Relaxed structures from a DFT study of F on P's site in BP (F-43m); F relaxed off the site

They can include metastable forms, forms that only their symmetry keeps from distorting, and reference structures, such as a clean host or a free molecule. Many lattices were held, and may come from another functional.

A supercell with the defect (32 B, 1 F and 31 P atoms, charge -1, net moment 1 μB), relaxed in r2SCAN:
64
Lattice="0 9.0641 0 -9.0641 0 0 0 0 9.0641" pbc="T T T"
B -4.533 0.001 0.002
B -2.26 2.265 0.001
B -9.062 4.53 0.002
B -4.523 4.541 0.014
B -6.799 6.803 0.001
F -8.292 0.771 0.764
P -3.397 1.134 1.132
P -5.663 3.4 1.139
P -1.128 3.402 1.14
P -7.929 5.666 1.132
P -3.395 5.668 1.133
P -5.661 7.936 1.14
P -1.153 7.911 1.126
B -2.26 0.003 2.261
B -4.529 2.267 2.268
B -6.796 4.534 2.268
B -2.268 4.542 2.254
B -9.061 6.803 2.261
B -4.522 6.796 2.254
B -0.138 2.43 2.416
B -6.634 8.926 2.416
P -5.659 1.133 3.399
P -1.122 1.142 3.391
P -7.93 3.404 3.399
P -3.393 3.398 3.396
P -5.666 5.671 3.396
P -1.124 5.665 3.396
P -7.921 7.942 3.391
P -3.398 7.94 3.396
B -9.058 0.006 4.524
B -4.519 0.016 4.541
B -6.798 2.266 4.527
B -2.266 2.256 4.537
B -9.048 4.544 4.541
B -4.533 4.531 4.53
B -6.807 6.798 4.537
B -2.263 6.8 4.526
P -7.929 1.134 5.663
P -3.395 1.135 5.669
P -5.668 3.396 5.668
P -1.124 3.398 5.662
P -7.929 5.668 5.669
P -3.398 5.665 5.663
P -5.665 7.939 5.662
P -1.13 7.934 5.657
B -6.8 0.001 6.802
B -9.062 2.263 6.802
B -4.528 2.256 6.799
B -6.807 4.536 6.799
B -2.265 4.527 6.797
B -4.536 6.799 6.797
B -0.001 6.791 6.787
B -2.273 9.063 6.788
P -5.67 1.136 7.943
P -1.153 1.128 7.91
P -7.928 3.393 7.943
P -3.401 3.398 7.938
P -5.666 5.663 7.938
P -1.132 5.661 7.929
P -7.935 7.91 7.91
P -3.402 7.932 7.929
B -6.653 2.411 8.943
B -0.046 9.018 9.016
B -2.274 6.789 9.061

A supercell with the defect (108 B, 1 F and 107 P atoms, charge -1, net moment 1 μB), relaxed in r2SCAN:
216
Lattice="0 13.5962 0 -13.5962 0 0 0 0 13.5962" pbc="T T T"
B -9.065 0.001 0.002
B -4.532 0 -0.001
B -6.798 2.266 0.002
B -2.262 2.265 0
B -9.054 4.542 0.014
B -4.534 4.535 0
B 0.001 4.531 0.002
B -11.331 6.799 0.002
B -6.794 6.803 0.002
B -2.267 6.8 0
B -9.062 9.063 0
B -4.536 9.061 0
B 0 9.064 -0.001
B -11.331 11.334 0
B -6.797 11.329 0
F -12.836 0.76 0.774
P -7.933 1.134 1.135
P -3.397 1.132 1.132
P -10.196 3.401 1.14
P -5.665 3.399 1.135
P -1.133 3.405 1.138
P -12.462 5.663 1.135
P -7.923 5.673 1.136
P -3.408 5.675 1.134
P -10.197 7.931 1.135
P -5.665 7.932 1.134
P -1.133 7.931 1.134
P -12.464 10.199 1.132
P -7.922 10.188 1.134
P -3.407 10.189 1.132
P -1.161 12.435 1.127
P -10.191 12.464 1.138
P -5.665 12.464 1.134
B -6.798 0.002 2.266
B -2.263 0.001 2.261
B -9.062 2.268 2.269
B -4.531 2.266 2.266
B -11.328 4.534 2.269
B -6.796 4.534 2.269
B -2.277 4.544 2.254
B -13.595 6.799 2.266
B -9.062 6.801 2.269
B -4.535 6.804 2.266
B -11.33 9.065 2.266
B -6.792 9.061 2.266
B -2.264 9.066 2.267
B -9.052 11.319 2.254
B -4.531 11.332 2.267
B 0 11.334 2.261
B -0.143 2.436 2.419
B -11.16 13.453 2.419
P -10.191 1.134 3.4
P -5.665 1.134 3.4
P -1.126 1.141 3.393
P -12.463 3.406 3.4
P -7.931 3.398 3.4
P -3.396 3.397 3.397
P -10.198 5.666 3.4
P -5.664 5.666 3.401
P -1.13 5.663 3.398
P -12.462 7.932 3.4
P -7.931 7.933 3.401
P -3.398 7.932 3.4
P -10.199 10.201 3.397
P -5.664 10.199 3.4
P -1.128 10.2 3.4
P -12.455 12.47 3.393
P -7.934 12.466 3.398
P -3.396 12.468 3.4
B -13.589 0.007 4.523
B -9.05 0.014 4.544
B -4.532 0.002 4.534
B -11.33 2.266 4.526
B -6.795 2.268 4.535
B -2.273 2.255 4.538
B -13.582 4.547 4.544
B -9.064 4.533 4.533
B -4.529 4.531 4.531
B -11.329 6.801 4.535
B -6.798 6.799 4.533
B -2.263 6.797 4.531
B -9.065 9.067 4.531
B -4.53 9.066 4.532
B 0.001 9.064 4.534
B -11.341 11.323 4.537
B -6.799 11.333 4.531
B -2.263 11.333 4.531
P -12.461 1.135 5.66
P -7.92 1.134 5.677
P -3.405 1.135 5.672
P -10.199 3.398 5.663
P -5.663 3.399 5.667
P -1.129 3.398 5.661
P -12.463 5.676 5.677
P -7.931 5.665 5.667
P -3.397 5.664 5.664
P -10.197 7.933 5.667
P -5.665 7.932 5.665
P -1.132 7.931 5.666
P -12.461 10.191 5.672
P -7.933 10.2 5.664
P -3.397 10.199 5.665
P -10.199 12.467 5.661
P -5.666 12.465 5.666
P -1.128 12.469 5.659
B -11.33 0.002 6.797
B -6.792 0.003 6.805
B -2.265 0.001 6.797
B -13.594 2.267 6.797
B -9.063 2.268 6.8
B -4.534 2.266 6.803
B -11.329 4.534 6.8
B -6.798 4.532 6.799
B -2.263 4.53 6.796
B -13.594 6.805 6.805
B -9.064 6.798 6.799
B -4.531 6.798 6.798
B -11.331 9.062 6.803
B -6.799 9.066 6.798
B -2.265 9.065 6.797
B -9.066 11.333 6.796
B -4.532 11.331 6.797
B 0.001 11.331 6.797
P -10.198 1.133 7.932
P -5.664 1.134 7.934
P -1.132 1.134 7.931
P -12.463 3.399 7.932
P -7.932 3.399 7.934
P -3.398 3.399 7.932
P -10.197 5.665 7.934
P -5.665 5.665 7.932
P -1.132 5.665 7.931
P -12.462 7.932 7.934
P -7.932 7.931 7.932
P -3.399 7.931 7.931
P -10.197 10.199 7.932
P -5.666 10.198 7.931
P -1.133 10.197 7.929
P -12.463 12.465 7.931
P -7.932 12.464 7.931
P -3.399 12.464 7.929
B -9.063 0.001 9.064
B -4.534 0.001 9.061
B 0 0 9.064
B -11.331 2.265 9.066
B -6.795 2.265 9.063
B -2.264 2.267 9.065
B -9.066 4.53 9.068
B -4.531 4.532 9.065
B 0.001 4.534 9.064
B -11.331 6.801 9.063
B -6.799 6.797 9.065
B -2.266 6.797 9.063
B -9.064 9.065 9.065
B -4.533 9.064 9.063
B 0.001 9.062 9.061
B -11.33 11.332 9.065
B -6.799 11.331 9.063
B -2.268 11.329 9.06
P -12.465 1.132 10.201
P -7.926 1.133 10.194
P -3.406 1.132 10.191
P -10.201 3.395 10.204
P -5.666 3.399 10.199
P -1.129 3.399 10.201
P -12.463 5.67 10.194
P -7.934 5.663 10.2
P -3.399 5.664 10.199
P -10.198 7.931 10.199
P -5.666 7.93 10.198
P -1.133 7.93 10.196
P -12.465 10.191 10.191
P -7.932 10.198 10.199
P -3.4 10.196 10.196
P -10.197 12.467 10.201
P -5.667 12.463 10.196
P -1.136 12.46 10.192
B -11.333 0 11.335
B -6.798 0 11.329
B -9.059 2.255 11.327
B -4.531 2.267 11.331
B -0.001 2.263 11.335
B -11.341 4.537 11.327
B -6.801 4.53 11.333
B -2.265 4.533 11.332
B -9.066 6.796 11.333
B -4.533 6.797 11.33
B 0 6.799 11.329
B -11.329 9.065 11.331
B -6.8 9.063 11.33
B -2.268 9.061 11.327
B -9.064 11.332 11.332
B -4.535 11.328 11.327
B -0.004 11.316 11.316
B -2.28 13.593 11.316
P -1.158 1.127 12.441
P -12.469 12.438 12.441
P -10.201 1.135 12.475
P -5.666 1.133 12.464
P -12.462 3.395 12.475
P -7.936 3.397 12.469
P -3.397 3.4 12.468
P -10.2 5.661 12.469
P -5.667 5.665 12.465
P -1.131 5.664 12.466
P -12.463 7.931 12.464
P -7.932 7.929 12.465
P -3.401 7.93 12.463
P -10.197 10.199 12.468
P -5.667 10.196 12.463
P -1.137 10.192 12.46
P -7.933 12.466 12.466
P -3.405 12.459 12.46
B -11.184 2.412 13.474
B -0.052 13.545 13.548
B -2.283 11.314 13.592

A supercell with the defect (32 B, 1 F and 31 P atoms, charge -1, net moment 1 μB), relaxed in HSE06 with r2SCAN's correction to the forces for the k-mesh:
64
Lattice="0 9.0329 0 -9.0329 0 0 0 0 9.0329" pbc="T T T"
B -4.517 0.002 0.002
B -2.253 2.258 0.001
B -9.032 4.517 0.002
B -4.507 4.526 0.015
B -6.775 6.781 0.001
F -8.267 0.766 0.764
P -3.389 1.129 1.132
P -5.645 3.388 1.141
P -1.128 3.391 1.138
P -7.905 5.645 1.132
P -3.386 5.647 1.133
P -5.643 7.906 1.138
P -1.152 7.881 1.126
B -2.26 4.527 2.248
B -4.506 6.774 2.248
B -2.253 0.004 2.255
B -4.513 2.261 2.261
B -6.773 4.521 2.261
B -9.03 6.781 2.255
B -0.136 2.423 2.407
B -6.61 8.898 2.408
P -5.641 1.129 3.392
P -1.122 1.136 3.383
P -7.905 3.393 3.392
P -3.383 3.385 3.388
P -1.122 5.643 3.388
P -5.649 5.651 3.388
P -7.897 7.912 3.383
P -3.39 7.911 3.388
B -9.027 0.007 4.509
B -4.503 0.017 4.527
B -2.258 2.25 4.522
B -6.774 2.26 4.513
B -9.017 4.53 4.527
B -4.517 4.517 4.515
B -6.784 6.776 4.522
B -2.256 6.778 4.51
P -7.905 1.129 5.646
P -1.123 3.385 5.645
P -3.39 5.644 5.647
P -5.649 7.911 5.645
P -1.129 7.905 5.64
P -3.386 1.13 5.654
P -5.651 3.383 5.652
P -7.904 5.648 5.654
B -6.777 0.002 6.778
B -4.513 2.25 6.777
B -9.032 2.256 6.778
B -6.784 4.521 6.777
B -2.258 4.513 6.774
B -4.521 6.776 6.774
B -0.002 6.769 6.765
B -2.265 9.032 6.765
P -5.653 1.129 7.919
P -1.153 1.123 7.885
P -7.905 3.381 7.919
P -3.392 3.384 7.914
P -5.649 5.641 7.914
P -1.132 5.64 7.905
P -7.911 7.881 7.885
P -3.393 7.902 7.905
B -6.634 2.4 8.919
B -2.267 6.767 9.03
B -0.044 8.99 8.988

A supercell with the defect (32 B, 1 F and 31 P atoms, charge -1, net moment 1 μB), relaxed in PBEsol with r2SCAN's correction to the forces for the k-mesh:
64
Lattice="0 9.0421 0 -9.0421 0 0 0 0 9.0421" pbc="T T T"
B -4.525 0.008 0
B -9.035 4.518 0
B -4.509 4.534 0.013
F -8.27 0.774 0.834
P -3.394 1.129 1.133
P -5.65 3.393 1.128
P -1.111 3.371 1.126
P -7.914 5.649 1.133
P -3.389 5.654 1.137
P -5.672 7.933 1.126
P -1.153 7.89 1.128
B -2.257 0 2.258
B -4.522 2.266 2.257
B -6.777 4.521 2.257
B -2.251 4.519 2.253
B -4.524 6.792 2.253
B -0.001 6.786 2.258
B -0.116 2.388 2.401
B -6.655 8.927 2.401
P -5.658 1.139 3.391
P -1.126 1.125 3.392
P -7.904 3.385 3.391
P -3.388 3.386 3.389
P -1.122 5.643 3.392
P -5.657 5.655 3.389
P -7.918 7.917 3.392
P -3.4 7.921 3.392
B -4.515 0.018 4.529
B -6.776 2.267 4.523
B -2.256 2.253 4.524
B -9.025 4.528 4.529
B -4.521 4.522 4.518
B -6.79 6.787 4.524
B -2.261 6.782 4.515
B -0.003 9.04 4.522
P -7.914 1.129 5.654
P -3.388 1.131 5.658
P -5.654 3.389 5.661
P -1.123 3.387 5.651
P -3.394 5.649 5.654
P -7.912 5.655 5.658
P -5.656 7.92 5.651
P -1.135 7.908 5.654
B -6.783 0.004 6.785
B -9.039 2.259 6.785
B -4.513 2.257 6.781
B -6.786 4.53 6.781
B -2.257 4.517 6.782
B -4.526 6.786 6.782
B -0.002 6.778 6.778
B -2.265 9.041 6.778
P -5.656 1.137 7.919
P -1.143 1.123 7.899
P -7.906 3.387 7.919
P -3.394 3.389 7.921
P -5.654 5.649 7.921
P -1.132 5.645 7.917
P -7.92 7.9 7.899
P -3.398 7.911 7.917
B -6.632 2.411 8.903
B -2.254 2.258 9.038
B -6.785 6.789 9.038
B -2.268 6.775 9.041
B -0.038 9.005 9.012
